Simulation summary

Compound; Symmetry; Case; Functional; Atomic volume [Å³/atom]; experiment
Cd4ZnSeTe4; I-4m2; -1.5% biaxial strain in the (001) plane; HSE06; 32.3; -
barium zincate (BaZnO2); R-3m; P = 3 GPa; r2SCAN; 21.1; BaZnO2 (P3121) at ambient pressure: volume 16.84 Å³/atom (diffraction)
V2Sn; I4/mmm; biaxial ε∥ = -2%, (100) plane; PBEsol; 15.1; -
B1 cadmium oxide; -; biaxial ε∥ = +1.2%, (001) plane; SCAN; 13.1; unstrained CdO (Fm-3m): volume 12.94 Å³/atom (diffraction)